Computed values

## ZnI2O6 in P3
SevenNet-l3i5+D3(BJ) (machine-learned potential) results
formation energy: -0.73 eV per atom

## PtPd$_{2}$NiSi$_{3}$Ge in Pm, monoclinic
DFT-PBE results
remark: doubtful: it includes the strain energy of another functional's geometry
formation energy: -0.50 eV per atom

## KRbCu2Cl3Br3 in Cm
DFT-PBEsol results
remark: doubtful: the cell and its end members may not have kept one structure
ΔH$_{mix}$ relative to Rb$_{2}$Cu$_{2}$Cl$_{3}$Br$_{3}$ (Cm) and K$_{2}$Cu$_{2}$Cl$_{3}$Br$_{3}$ (Cm): -1.094 meV/atom

## antifluorite potassium oxide, (110)-oriented surface, 6.7 Å film
DFT-r2SCAN results
electron affinity (EA): 1.25 eV

## CoFe3 in P4/mmm
PW91 results
D(E) averaged from about 0.2 eV below to about 0.2 eV above E$_{F}$: 0.521 states/eV per atom
average Fermi velocity: 3.890 10⁵ m/s
near-E$_{F}$ spin polarization: -14.53 %
maximum local spin moment: 2.590 μB

## CaCu$_{2}$ZrSn$_{2}$ in R3m, rhombohedral, (11$\bar{2}$0)-oriented surface, 9.0 Å film
DFT-PBE results
electron work function: 3.76 eV

## Ge$_{3}$Si$_{3}$N$_{8}$ in P3, trigonal, neutral interstitial H atom ($\mathrm{H_{i}}$), 28-atom cell
DFT-PBEsol results
largest atomic shift in the host crystal: 0.364 Å

## Zr$_{3}$NbC$_{4}$ in R$\bar{3}$m, rhombohedral, (11$\bar{2}$0)-oriented surface, 4.9 Å film
DFT-PBE results
D(E) averaged from about 0.2 eV below to about 0.2 eV above E$_{F}$: 0.418 states/eV per atom

## ScTiN$_{2}$ in R$\bar{3}$m, rhombohedral, neutral vacant Sc site ($\mathrm{Va_{Sc}}$), 28-atom cell
DFT-PBE results
D(E) averaged from about 0.4 eV below to about 0.4 eV above E$_{F}$: 0.239 states/eV per atom

## Al$_{2}$Ga$_{3}$P$_{5}$ in I$\bar{4}$m2, tetragonal, (100)-oriented surface, 3.9 Å film
DFT-PBE results
theoretical minimum vertical band gap: 2.075 eV

## Mg$_{2}$ZnO$_{3}$ in P2$_{1}$/m, monoclinic, (100)-oriented surface, 10.2 Å film
rigid-ion Morse (force field) results
γ$_{surf}$: 2.74 J/m²

## germanium telluride in P6$_{3}$/mmc, hexagonal, (10$\bar{1}$0)-oriented surface, 11.0 Å film
PW91 results
remark: doubtful
D(E) averaged from about 0.2 eV below to about 0.2 eV above E$_{F}$: 0.250 states/eV per atom

## MgCuAl2 in Cmcm
DFT (LDA) results
D(E) averaged from about 0.4 eV below to about 0.4 eV above E$_{F}$: 0.270 states/eV per atom

## gallium antimonide, thin film exposing the (110) face, about 9 Å thick, with P for the outermost Sb
PBEsol+D3 results
theoretical minimum vertical band gap: 0.497 eV

## MnP-type PdSn
PET-OMAD-S (machine-learned potential) results
cell volume per atom: 18.9 Å3/atom
measured: volume 18.74 Å³/atom (diffraction)

## BeZn3S3Se in R3m, (11-20) surface, 9.4 Å film
DFT-PBEsol results
⟨d$_{NN}$⟩: 2.215 Å
vertical distance between the film's topmost and bottommost nuclei: 8.427 Å
smallest interatomic separation: 2.015 Å

## In$_{3}$Al$_{5}$GaN$_{9}$ in P31m, trigonal, middle pair
rSCAN results
remark: doubtful: it includes the strain energy of another functional's geometry
defect pairing energy (negative when pairing is favourable): 0.011 eV

## InBP$_{2}$ in R3m, rhombohedral, (11$\bar{2}$0)-oriented surface, 7.4 Å film
DFT-PBE results
γ$_{surf}$: 0.09 J/m²

## Ba$_{2}$Sn in Pnma, orthorhombic, (010)-oriented surface, 11.1 Å film
DFT-HSE06 results
theoretical minimum vertical band gap: 0.480 eV

## InAlN$_{2}$ in Pmn2$_{1}$, orthorhombic
DFT-PBE results
density: 5.391 g/cm³
⟨d$_{NN}$⟩: 1.962 Å
lattice constant a: 3.323 Å
b: 5.899 Å
unit cell dimension c: 5.337 Å
average nearest-neighbor distance around Al (CN = 4): 1.941 Å

## chalcopyrite copper aluminum ditelluride, (110)-oriented surface, 8.6 Å film
DFT-PBE results
γ$_{surf}$: 0.32 J/m²

## ScHf$_{2}$ZrN in Cmcm, orthorhombic
DFT-PBEsol results
average nearest-neighbor distance around Hf (CN = 2): 2.168 Å

## nickeline (nickel arsenide) in P6$_{3}$/mmc, hexagonal
DFT-PBEsol results
D(E) averaged from about 0.4 eV below to about 0.4 eV above E$_{F}$: 0.611 states/eV per atom

## AuAg$_{3}$ in P6$_{3}$/mmc, hexagonal, (0001)-oriented surface, 7.1 Å film
DFT (LDA) results
remark: doubtful
D(E) averaged from about 0.2 eV below to about 0.2 eV above E$_{F}$: 0.476 states/eV per atom

## AgCu7O4 in P2/m, P substituting for O (4-fold site), 1 in 8
DFT-PBE results
theoretical maximum gap around the Fermi energy: 0.232 eV
theoretical highest occupied to lowest unoccupied eigenvalue gap: 0.000 eV

## BaSrTiNbO$_{6}$ in Pmmm, orthorhombic
DFT-PBEsol results
D(E) averaged from about 0.4 eV below to about 0.4 eV above E$_{F}$: 0.205 states/eV per atom
ΔH$_{mix}$ relative to Sr$_{2}$TiNbO$_{6}$ (P4/mmm) and Ba$_{2}$TiNbO$_{6}$ (P4/mmm): 2.466 meV/atom

## Zn$_{2}$PBr in P3m1, trigonal, two-dimensional (2D) nanosheet, 2 layers
PBE+D3(BJ) results
remark: doubtful
electron affinity (EA): 3.94 eV

## zinc-blende GaAs in F-43m
PBE+D3(BJ) results
G$_{H}$: 41.39 GPa
Hill Young's modulus E$_{H}$: 103.6 GPa
c$_{11}$: 107.6 GPa
c$_{12}$: 50.54 GPa
c$_{44}$: 53.14 GPa
Hill-averaged Poisson ratio: 0.252
measured: shear modulus 46.6 GPa, Young's modulus 116 GPa, C11 118.8 GPa (single crystal, 300 K), C12 53.8 GPa (zincblende, 300 K, recommended value), C44 59.4 GPa (zinc blende, 300 K), Poisson's ratio 0.29 (sphalerite)

## BiSc$_{3}$Se$_{2}$Te$_{3}$S, neutral vacant Se site ($\mathrm{Va_{Se}}$) (next to 2 Bi and 4 Sc) in a sheet, 20-atom cell
DFT-PBE results
remark: doubtful
electron affinity (EA): 4.77 eV

## K$_{4}$Na$_{4}$Si$_{3}$GeAs$_{8}$ in C2, monoclinic
TPSS results
electron band mass: 0.96 m0

## WSeTe in P$\bar{3}$m1, trigonal, two-dimensional (2D) nanosheet, 2 layers
DFT (LDA) results
electron affinity (EA): 3.54 eV

## RbO$_{3}$Cl in R3m, rhombohedral
DFT-PBE results
cell volume per atom: 19.6 Å3/atom
measured: volume 17.51 Å³/atom (diffraction)